First-principles data

Task: estimate the MS2 result for Hf$_3$P$_4$ (space group I-43d).
Answer: DOS within ~0.4 eV of E$_F$ 0.140 states/eV per atom

Task: estimate the PBEsol result for Cr3CuN (space group P-4m2, #115) (on the lattice of Cr3AgN).
Answer: DOS within ~0.4 eV of E$_F$ 0.883 states/eV per atom and highest spin moment of any atom 2.241 Bohr magnetons

Task: estimate the PBE result for TiNbO$_4$ (space group Pca2$_1$) ((100) in-plane biaxial strain of -2.4%) (remark: doubtful).
Answer: DOS within ~0.4 eV of E$_F$ 0.512 states/eV per atom and spin polarisation in the vicinity of the Fermi level 38.08 %

Q: What does LDA give for Mo3ReS6Se2 (space group P3m1)?
A: The DOS within ~0.4 eV of E$_F$ is 0.241 states/eV per atom.

Task: estimate the PBEsol result for PtTi (space group P4/mmm) (at the lattice parameters of PtFe).
Answer: DOS within ~0.4 eV of E$_F$ 1.069 states/eV per atom

Q: What does r2SCAN give for CuSe (space group Cmcm) (+1.5% uniaxial strain along [001])?
A: The DOS within ~0.4 eV of E$_F$ is 0.337 states/eV per atom, the E$_{strained}$ − E$_{unstrained}$ is 1.459 meV atom⁻¹ and the uniaxial stress σ (positive in tension) is 1.644 GPa.

Q: What does PBEsol give for NbRu$_4$MoC$_6$ (space group P-6m2)?
A: The DOS within ~0.4 eV of E$_F$ is 0.520 states/eV per atom.

Task: estimate the r2SCAN result for ordered Mg$_7$Al$_{0.5}$Ga$_{0.5}$ (space group Amm2) ([100], [001] shear strain component = +3%).
Answer: DOS within ~0.4 eV of E$_F$ 0.357 states/eV per atom

Q: What does LDA give for B$_5$AlN$_5$P (space group P3m1)?
A: The DOS within ~0.4 eV of E$_F$ is 0.041 states/eV per atom.

Q: What does PBEsol give for LuSbAs (space group C2) (ε_[010] = -1.5%, uniaxial)?
A: The DOS within ~0.4 eV of E$_F$ is 0.262 states/eV per atom, the E$_{strained}$ − E$_{unstrained}$ is 2.637 meV atom⁻¹ and the uniaxial stress σ (positive in tension) is -2.585 GPa.

Q: What does PBEsol give for Pt$_2$NiAg$_2$Cu$_7$ (space group Pmmm) (remark: doubtful)?
A: The DOS within ~0.4 eV of E$_F$ is 0.471 states/eV per atom.

Task: estimate the rev-vdW-DF2 result for NbWMo$_2$S$_8$ (space group Pmm2) (ε_[010] = -3%, uniaxial).
Answer: DOS within ~0.4 eV of E$_F$ 0.239 states/eV per atom, E$_{strained}$ − E$_{unstrained}$ 4.078 meV atom⁻¹ and uniaxial stress σ (positive in tension) -2.337 GPa

Q: What does vdW-DF give for Ta$_2$NbP$_3$ (space group P-62c)?
A: The DOS within ~0.4 eV of E$_F$ is 0.378 states/eV per atom.

Q: What does LDA give for HfZrMo$_2$N$_4$ (space group P-6m2) ((0001) in-plane biaxial strain of +2%) (remark: doubtful: the average over energy may be far from the value at the Fermi level itself, and can even change the other way)?
A: The DOS within ~0.4 eV of E$_F$ is 0.335 states/eV per atom.

Task: estimate the PBE result for ordered CoSn$_{0.5}$Si$_{0.5}$ (space group Imm2) ((100) in-plane biaxial strain of -3%).
Answer: DOS within ~0.4 eV of E$_F$ 0.639 states/eV per atom and mean in-plane stress (negative in compression) -9.597 GPa

Q: What does LDA give for β-brass (CuZn) (space group Pm-3m)?
A: The DOS within ~0.4 eV of E$_F$ is 0.251 states/eV per atom.

Q: What does PBE give for Ag$_6$AsPO$_8$ (space group P23) (pressure: 16 GPa) (remark: doubtful)?
A: The DOS within ~0.4 eV of E$_F$ is 0.074 states/eV per atom.

Measurements on unstrained LaVO3 (distorted perovskite, Pnma) find an ordered moment of 1.3 μB (for V, neutron scattering).
Q: What does PBEsol give for orthorhombic LaVO$_3$ ((001) in-plane biaxial strain of +1%)?
A: The DOS within ~0.4 eV of E$_F$ is 0.493 states/eV per atom, the spin polarisation in the vicinity of the Fermi level is 96.73 % and the highest spin moment of any atom is 1.723 Bohr magnetons.

Task: estimate the SCAN result for TiNb$_3$O$_8$ (space group Immm) (pressure: 8 GPa).
Answer: DOS within ~0.4 eV of E$_F$ 0.329 states/eV per atom

Task: estimate the PW91 result for Ti5Ga4 (space group P63/mcm) (+3% uniaxial strain along [0001]).
Answer: DOS within ~0.4 eV of E$_F$ 1.105 states/eV per atom

Task: estimate the optB88-vdW result for NbO$_2$ (space group C2/m) (ε_[001] = -4.5%, uniaxial) (remark: doubtful: the average over energy may be far from the value at the Fermi level itself, and can even change the other way).
Answer: DOS within ~0.4 eV of E$_F$ 0.322 states/eV per atom

As measured, unstrained MnPd2 (orthorhombic, Pnma) has an ordered moment of 4 μB (powder, for Mn, sample with 32 at% Mn, neutron diffraction).
Task: estimate the LAK result for MnPd$_2$ (space group Pnma) (ε_[001] = +1.5%, uniaxial).
Answer: DOS within ~0.4 eV of E$_F$ 0.358 states/eV per atom and highest spin moment of any atom 4.126 Bohr magnetons

Q: What does vdW-DF2 give for Mn$_2$Rh$_2$SbBi$_3$ (space group Pm)?
A: The DOS within ~0.4 eV of E$_F$ is 0.534 states/eV per atom and the highest spin moment of any atom is 3.714 Bohr magnetons.

Task: estimate the AM05 result for Te (space group Pm-3m) (pressure: 4 GPa).
Answer: DOS within ~0.4 eV of E$_F$ 0.517 states/eV per atom